Computed values

Crystal	Symmetry	System	Method	Remark	Volume [Å³ per atom]	expt.
Ru7Ni	P-6m2	-0.5% biaxial strain in the (10-10) plane	GFN1-xTB (tight binding)	-	14	-
Al3Mo2Cu	P4/mmm	-	rev-vdW-DF2	-	15	-
PtCoSr3O6	R-3c	-	PET-OMat-S (machine-learned potential)	-	14	-
C4H12Br4CuN2	C2/c	at 9 GPa	rVV10	doubtful: the cell isn't fully relaxed	9	-
Zr3Ba4Te10	I4/mmm	-	MACE-MPA-0 (machine-learned potential)	-	37	-
HfGeN2O	Cc	-0.5% biaxial strain in the (001) plane	PBEsol	-	17	-
Pt2VS6	P-3m1	-	r2SCAN+D3(BJ)	-	18	-
zirconium disilicide	Cmcm	-	r²SCAN	-	17	volume 16.79 Å³/atom (diffraction)
K2BaSnI6	R3	at 4 GPa	PBEsol	-	37	-
NiAs-type SnIr	-	at 3 GPa	HSE06	-	19	SnIr (P63/mmc) at ambient pressure: volume 19.05 Å³/atom (diffraction)
molybdenum triselenide	P21/c	-	PBEsol	-	22	-
Co2WTi3Ge3	Amm2	-	r²SCAN	-	14	-